huntite-type NdGa3(BO3)4: theory against experiment

Volume: calculated: HSE 9.8 Å³/atom; r²SCAN+rVV10 9.72 Å³/atom; r²SCAN 9.79 Å³/atom | lab: 9.77 Å³/atom (diffraction)
Highest zone-center phonon (calculated without LO-TO splitting): calculated: r²SCAN 1341 cm⁻¹ | lab: 1333 cm⁻¹ (powder, IR absorption in KBr)